Simulation summary

1. rhombohedral Mg2ZnCu3 in R-3m: SevenNet-0 (machine-learned potential) elastic stiffness constant C44 23.72 GPa
2. monoclinic Al3NPSb in Cm, [100] axis strained by +1.5%, remaining dimensions unchanged: PET-MAD-S 1.6 (machine-learned potential) strain-induced change in total energy 2.438 meV atom⁻¹, uniaxial stress σ (positive in tension) 2.785 GPa
3. trigonal Se in P3_121: PBE+D3 V/N 25.7 Å3/atom [measured: volume = 27.26 Å³/atom (diffraction)]
4. tetragonal CeCrAsS in P4/nmm: PET-OMat-S (machine-learned potential) V/N 20.5 Å3/atom
5. Li2FeTe2 in P-4m2, -1% biaxial strain in the (001) plane: SevenNet-l3i5 (machine-learned potential) (remark: not the ground state) V/N 25.4 Å3/atom
6. monoclinic Ce2Pt2CdPb in Cm, +3% (001) biaxial strain: MACE-MPA-0 (machine-learned potential) strain-induced change in total energy 14.70 meV atom⁻¹, mean biaxial stress (tension positive) 2.962 GPa
7. trigonal ordered W0.5Mo0.5N in P-3m1, lattice fixed to that of TaMoN2: r2SCAN electronic DOS in a window of about ±0.2 eV centered on the Fermi energy 0.447 states/eV per atom
8. orthorhombic ordered CdS0.2Se0.8 in Immm: PET-MAD-S 1.6 (machine-learned potential) G_VRH 31.56 GPa, E_Hill 81.88 GPa, Voigt-Reuss-Hill Poisson ratio ν_VRH 0.297, polycrystalline P-wave velocity 4.025 km/s, speed of sound (shear waves, polycrystal) 2.161 km/s, Debye temperature from elastic constants 255.0 K